With r2SCAN, we obtain for anticotunnite magnesium silicide an electron phonon coupling lambda of 0.23, a three lowest branches share of lambda of 28 %, a superconducting temperature of 0.00 K, a superconducting temperature anisotropic of 0.00 K, a Sommerfeld coefficient with phonon enhancement of 1.0 mJ/(K² mol of formula units) and a states of both spins at Fermi level of 0.12 per eV per atom.
In experiments on YHg3 (P63/mmc), the superconducting temperature is 1 K (give or take 0.1, from the specific heat, on single crystals). With PBEsol with spin–orbit coupling, we obtain for YHg3 (space group P63/mmc) an electron phonon coupling lambda of 0.62, a three lowest branches share of lambda of 25 %, a superconducting temperature of 1.2 K, a superconducting temperature anisotropic of 1.2 K, a superconducting temperature by McMillan's formula of 1.4 K and a superconducting temperature by Allen and Dynes formula of 1.4 K.
Calculations on NbW5 (space group Cmmm) with PBEsol with spin–orbit coupling yield an electron phonon coupling lambda of 0.21, a three lowest branches share of lambda of 18 %, a superconducting temperature of 0.00 K, a superconducting temperature anisotropic of 0.00 K, a Sommerfeld coefficient with phonon enhancement of 6.7 mJ/(K² mol of formula units) and a states of both spins at Fermi level of 0.39 per eV per atom.
Calculations on NiIrZn₂ (space group P4/mmm, No. 123) with PBEsol with spin–orbit coupling yield an electron phonon coupling lambda of 0.13, a three lowest branches share of lambda of 56 %, a superconducting temperature of 0.00 K, a superconducting temperature anisotropic of 0.00 K, a Sommerfeld coefficient with phonon enhancement of 3.3 mJ/(K² mol of formula units) and a states of both spins at Fermi level of 0.31 per eV per atom.
With r2SCAN, we obtain for Ni₃InN (space group Pm-3m, No. 221) an electron phonon coupling lambda of 0.25, a three lowest branches share of lambda of 27 %, a superconducting temperature of 0.00 K, a superconducting temperature anisotropic of 0.00 K, a Sommerfeld coefficient with phonon enhancement of 4.3 mJ/(K² mol of formula units) and a states of both spins at Fermi level of 0.29 per eV per atom.
With r2SCAN, we obtain for Re₃As₇ (space group Im-3m, No. 229) an electron phonon coupling lambda of 1.31, a three lowest branches share of lambda of 11 %, a superconducting temperature of 17 K, a superconducting temperature anisotropic of 17 K, a superconducting temperature by McMillan's formula of 16 K and a superconducting temperature by Allen and Dynes formula of 17 K.
Measurements on BaIr2P2 (I4/mmm) find a superconducting temperature of 2.1 K (by resistivity and magnetisation, on a polycrystal). With r2SCAN, we obtain for BaIr2P2 (space group I4/mmm) an electron phonon coupling lambda of 0.59, a three lowest branches share of lambda of 32 %, a superconducting temperature of 2.2 K, a superconducting temperature anisotropic of 2.5 K, a superconducting temperature by McMillan's formula of 2.7 K and a superconducting temperature by Allen and Dynes formula of 2.7 K.
With r2SCAN, we obtain for YAu2 (space group I4/mmm) an electron phonon coupling lambda of 0.22, a three lowest branches share of lambda of 45 %, a superconducting temperature of 0.00 K, a superconducting temperature anisotropic of 0.00 K, a Sommerfeld coefficient with phonon enhancement of 3.0 mJ/(K² mol of formula units) and a states of both spins at Fermi level of 0.34 per eV per atom.
Calculations on zirconium silicon telluride (ZrSiTe) (space group P4/nmm, No. 129) with r2SCAN yield an electron phonon coupling lambda of 0.20, a three lowest branches share of lambda of 16 %, a superconducting temperature of 0.00 K, a superconducting temperature anisotropic of 0.00 K, a Sommerfeld coefficient with phonon enhancement of 1.9 mJ/(K² mol of formula units) and a states of both spins at Fermi level of 0.22 per eV per atom.
Calculations on LaNiSi₂ (space group Cmcm, No. 63) with r2SCAN yield an electron phonon coupling lambda of 0.41, a three lowest branches share of lambda of 17 %, a superconducting temperature of 0.46 K, a superconducting temperature anisotropic of 0.52 K, a superconducting temperature by McMillan's formula of 0.54 K and a superconducting temperature by Allen and Dynes formula of 0.55 K.
With r2SCAN, we obtain for La₅Ru₃Al₂ (space group I2₁3, No. 199) an electron phonon coupling lambda of 0.66, a three lowest branches share of lambda of 12 %, a superconducting temperature of 2.2 K, a superconducting temperature anisotropic of 2.2 K, a superconducting temperature by McMillan's formula of 2.4 K and a superconducting temperature by Allen and Dynes formula of 2.5 K.
In the lab, CaAlSi (P-6m2) shows a superconducting temperature of 6.5 K (by susceptibility, resistivity and heat capacity, on a single crystal). Calculations on 1H-CaAlSi (space group P-6m2) with r2SCAN yield an electron phonon coupling lambda of 0.85, a three lowest branches share of lambda of 81 %, a superconducting temperature of 5.1 K, a superconducting temperature anisotropic of 5.5 K, a superconducting temperature by McMillan's formula of 5.5 K and a superconducting temperature by Allen and Dynes formula of 5.8 K.
As measured, YPd2Si2 (I4/mmm) has a superconducting temperature of 0.46 K. Calculations on YPd2Si2 (space group I4/mmm) with r2SCAN yield an electron phonon coupling lambda of 0.38, a three lowest branches share of lambda of 37 %, a superconducting temperature of 0.19 K, a superconducting temperature anisotropic of 0.23 K, a superconducting temperature by McMillan's formula of 0.22 K and a superconducting temperature by Allen and Dynes formula of 0.22 K.
Calculations on HfTe₄ (space group P4/mcc, No. 124) with r2SCAN yield an electron phonon coupling lambda of 0.17, a three lowest branches share of lambda of 33 %, a superconducting temperature of 0.00 K, a superconducting temperature anisotropic of 0.00 K, a Sommerfeld coefficient with phonon enhancement of 1.6 mJ/(K² mol of formula units) and a states of both spins at Fermi level of 0.12 per eV per atom.
Calculations on BaPd5 (space group P6/mmm) with r2SCAN yield an electron phonon coupling lambda of 0.38, a three lowest branches share of lambda of 36 %, a superconducting temperature of 0.12 K, a superconducting temperature anisotropic of 0.24 K, a superconducting temperature by McMillan's formula of 0.15 K and a superconducting temperature by Allen and Dynes formula of 0.15 K.
Calculations on SnTa3S6 (space group P63/mcm) with PBEsol with spin–orbit coupling yield an electron phonon coupling lambda of 0.27, a three lowest branches share of lambda of 2 %, a superconducting temperature of 0.00 K, a superconducting temperature anisotropic of 0.00 K, a Sommerfeld coefficient with phonon enhancement of 7.8 mJ/(K² mol of formula units) and a states of both spins at Fermi level of 0.26 per eV per atom.